Calculated properties

Calculations on fcc W with EAM (force field) yield a volume of 17.5 Å³/atom. Measurements on W (Im-3m) find a volume of 15.85 Å³/atom (298 K, diffraction).

With GGA-PBEsol, we obtain for Cu2 Ni2 Ru1 (C2/m) (+3% biaxial strain in the (100) plane) a volume of 11.7 Å³/atom.

With SevenNet-0 (machine-learned potential), we obtain for Ca2 La1 Na1 O12 Ti4 (P-42m) a volume of 11.7 Å³/atom.

With rigid-ion Morse (force field), we obtain for pyrite-type SiO2 (at 8 GPa) a volume of 7.8 Å³/atom. In experiments on SiO2 (P3221) at ambient pressure, the volume is 12.55 Å³/atom (diffraction).

With SevenNet-l3i5 (machine-learned potential), we obtain for Bi2 Se1 (P-3m1) (+1.2% biaxial strain in the (10-10) plane) a volume of 32.8 Å³/atom.

With PET-OMat-S (machine-learned potential), we obtain for alpha-V2O5 (-0.5% biaxial strain in the (100) plane) (remark: doubtful: it relaxed to a cell whose proportions differ from the given one's by over 8%) a volume of 14.0 Å³/atom. In the lab, unstrained V2O5 (Pmmn) shows a volume of 12.80 Å³/atom (292 K, diffraction).

With GGA-PBEsol, we obtain for Co1 Mn1 Ni6 (P4/mmm) (-1.6% biaxial strain in the (001) plane) a volume of 10.5 Å³/atom.

Calculations on Cl1 Cs1 (F-43m) with GGA-PBEsol yield a volume of 56.0 Å³/atom. In experiments on Cl1 Cs1 (Pm-3m), the volume is 35.04 Å³/atom (diffraction).

Calculations on Ca1 In10 Rh2 Zr1 (Pmmm) (-1.2% uniaxial strain along [001]) with optB88-vdW yield a volume of 23.1 Å³/atom.

With Stillinger-Weber (force field), we obtain for ordered Hg0.5Cd0.5Se (P3m1) a volume of 27.9 Å³/atom.

Calculations on zinc-blende CdTe (F-43m) (-3% uniaxial strain along [111]) with DFT-LDA yield a volume of 33.1 Å³/atom. Experiment gives unstrained CdTe (F-43m) a volume of 34.01 Å³/atom (diffraction).

Calculations on CuPt-ordered In0.5Ga0.5Sb (R3m) (-1.5% biaxial strain in the (0001) plane) with PET-OMat-S (machine-learned potential) yield a volume of 32.6 Å³/atom.

Calculations on Mg2 Y1 (P63/mmc) with MACE-MPA-0 (machine-learned potential) yield a volume of 26.6 Å³/atom.

Calculations on C3 Nb1 Ta1 Ti1 (P3m1) (+0.75% biaxial strain in the (10-10) plane) with DFT-LDA yield a volume of 10.6 Å³/atom.

Calculations on C2 Co3 Cu3 Mg2 (P-4m2) (at 5 GPa) with GGA-PBEsol yield a volume of 10.8 Å³/atom.

With PET-OMat-S (machine-learned potential), we obtain for ordered Sn0.5Si0.5C (P3m1) a volume of 14.3 Å³/atom.

Calculations on CuSnO2 (P4mm) with DFT-LDA yield a volume of 13.7 Å³/atom.

With GGA-PBE, we obtain for Cu1 Pb4 S4 Se4 (R3m) a volume of 27.6 Å³/atom.

Calculations on Hf4 N3 Si1 (P63/mmc) with PET-OMat-S (machine-learned potential) yield a volume of 13.3 Å³/atom.

Calculations on ordered InSe0.5S0.5 (Pmn21) with RPBE+D3 yield a volume of 26.2 Å³/atom.

Calculations on In2 O1 (Pn-3m) with rSCAN yield a volume of 21.3 Å³/atom.

Calculations on Cr2 F18 Li6 Ti1 (P-3m1) with PBE+U yield a volume of 10.9 Å³/atom.

Calculations on Ga2 In1 N3 (Cm) (-3% biaxial strain in the (001) plane) with GFN1-xTB (tight binding) yield a volume of 13.8 Å³/atom.

Calculations on tetragonal BaTiO3 (P4mm) (+1.6% biaxial strain in the (110) plane) with DFT-LDA yield a volume of 12.6 Å³/atom. In experiments on unstrained BaTiO3 (P4mm), the volume is 12.86 Å³/atom (diffraction).

With CHGNet 0.3.0 (machine-learned potential), we obtain for Cr1 Mo1 O6 (P4/mmm) a volume of 13.1 Å³/atom.

Calculations on O9 Sn1 Sr3 Ti2 (P-3m1) with rigid-ion Morse (force field) yield a volume of 12.5 Å³/atom.

Calculations on Co1 In1 Ni1 (P3m1) with MACE-MPA-0 (machine-learned potential) yield a volume of 14.8 Å³/atom.

With GFN1-xTB (tight binding), we obtain for Sn (Pm-3m) (at 4 GPa) a volume of 23.4 Å³/atom. As measured, Sn (I41/amd) at ambient pressure has a volume of 27.06 Å³/atom (298 K, diffraction).

With PBE+U, we obtain for Al9 Eu1 Pt1 (P63/mmc) a volume of 18.9 Å³/atom.

Calculations on Bi3SbPO4Cl (Cm) with CHGNet 0.3.0 (machine-learned potential) yield a volume of 19.9 Å³/atom.

With DFT-LDA, we obtain for Co2 Si2 Zr1 (I4/mmm) (-2.25% uniaxial strain along [110]) a volume of 12.6 Å³/atom.

With GGA-PBEsol, we obtain for ordered Ga0.5Al0.5P (P-4m2) (+1.5% uniaxial strain along [100]) a volume of 20.4 Å³/atom.